Computed values

Task: estimate the PBE+D3(BJ) result for the (110) surface of θ-Al2O3 in C2/m (8.6 Å film) (remark: doubtful: it includes the strain energy of another functional's geometry).
Answer: surface energy 2.20 J/m²
When Al2O3 (phase not stated) is measured, the mean surface energy is 0.905 J/m² (polycrystal).

Task: estimate the PBE+D3(BJ) result for P substituting for S (site 2 of 2) in Mo2S2SeTe in P3m1 (1 in 8).
Answer: substitution energy 1.45 eV

Q: What does PBE give for WCrN2 in P3m1 (remark: doubtful)?
A: The formation energy is -0.35 eV per atom.

Q: What does BLYP give for Cd4 Mg1 Se6 Zn1 in Pm, #6?
A: The hole mass (harmonic mean over directions) is 0.284 m_e.

Task: estimate the PBE+D3(BJ) result for a neutral Se-on-Mo antisite (site 2 of 2) in W2Mo2SSe7 in P3m1 (36-atom cell).
Answer: mean outward shift of the defect site's first shell of neighbours 0.155 Å and largest shift of a host atom 0.199 Å

Task: estimate the PBEsol result for N substituting for O (next to 2 Al and 2 Y) in YAlO3 in R32 (16.7% N).
Answer: net spin moment of the cell 1 μB and largest spin moment on one atom 0.526 μB

Q: What does vdW-DF-C09 give for a neutral iodine vacancy (V_I) in I1 Sb1 Te2 in Pmma, #51 (32-atom supercell) (remark: doubtful)?
A: The density of states within about 0.4 eV of the Fermi level is 0.383 states/eV per atom.

Q: What does rev-vdW-DF2 give for 2H-molybdenum(IV) selenide?
A: The lattice constant a is 3.303 Å and the lattice constant c is 13.02 Å.
As measured, it has a = 3.285, c = 12.921 Å (2H, XRD).

Task: estimate the PBE result for Ca2 In1 N1 in Cmcm, #63.
Answer: density of states within about 0.4 eV of the Fermi level 0.281 states/eV per atom

Q: What does PET-MAD-S 1.6 (machine-learned potential) give for the (110) surface of ScInN2 in P4/mmm (4.6 Å film)?
A: The surface energy is 1.09 J/m².

Q: What does r2SCAN+D3(BJ) give for an ultrathin sheet of O4 Sn3 Zn1 in Pmm2, #25 (2L)?
A: The mean distance to the nearest neighbour is 2.090 Å, the height between the outermost atoms is 7.114 Å and the mean spacing of the layers is 4.816 Å.

Task: estimate the PBEsol result for the (110) surface of zinc-blende GaN in F-43m (20.7 Å film).
Answer: electron affinity 4.26 eV
In the lab, GaN (P63mc) shows an electron affinity of 4.1 eV.

Task: estimate the PBE+D3(BJ) result for an ultrathin sheet of Mo1 Re1 S4 in Cm, #8 (2L).
Answer: work function 4.39 eV

Q: What does MACE-MPA-0+D3(BJ) (machine-learned potential) give for As2 Br2 Hf1 Ti1 in Pm, #6?
A: The formation energy is -0.90 eV per atom.

Q: What does r2SCAN give for the (001) surface of SnGe3 in C2/m (14.3 Å film, hydrogen-capped) (remark: doubtful: it includes the strain energy of another functional's geometry)?
A: The surface energy relative to the bulk and H2 molecules is 0.665 J/m².

Task: estimate the r2SCAN+D3(BJ)-ATM result for a neutral oxygen vacancy (V_O) (site 1 of 2) in orthorhombic strontium hafnium oxide in Pnma, #62 (40-atom supercell, referenced to the pure elements) (remark: doubtful: it includes the strain energy of another functional's geometry).
Answer: formation energy 7.23 eV

Task: estimate the r2SCAN result for a neutral Ti vacancy in TiNbAlC in P-6m2 (32-atom cell).
Answer: mean outward shift of the defect site's first shell of neighbours 0.088 Å and largest shift of a host atom 0.092 Å

Q: What does BLYP give for a C1 N2 Nb1 Ta2(010) slab in Amm2, #38 (4.6 Å thick layer)?
A: The density of states within about 0.2 eV of the Fermi level is 1.116 states/eV per atom.

Task: estimate the PBE result for a neutral aluminum vacancy (V_Al) in Nb2AlC MAX phase (32-atom supercell).
Answer: density of states within about 0.4 eV of the Fermi level 0.456 states/eV per atom

Task: estimate the r2SCAN result for the (100) surface of Sc4YN5 in C2/m (9.4 Å film).
Answer: mean distance to the nearest neighbour 2.097 Å, distance between the film's outermost nuclei 7.872 Å and shortest distance between two atoms 2.011 Å

Q: What does PBE give for a neutral titanium vacancy (V_Ti) (site 2 of 2) in Mo1 Si8 Ti3 in C222, #21 (36-atom supercell)?
A: The density of states within about 0.4 eV of the Fermi level is 0.365 states/eV per atom.

Task: estimate the PBEsol result for the (001) surface of Si2C (disilicon carbide) in Fd-3m, #227 (10.1 Å thick layer).
Answer: density of states within about 0.2 eV of the Fermi level 0.361 states/eV per atom

Q: What does PBE give for a neutral scandium vacancy (V_Sc) in In2 N3 Sc1 in Cmc21, #36 (24-atom supercell, referenced to the pure elements)?
A: The formation energy is 9.55 eV.

Q: What does r2SCAN give for the (010) surface of TiSi in Cmmm (16.4 Å film)?
A: The surface energy is 1.20 J/m².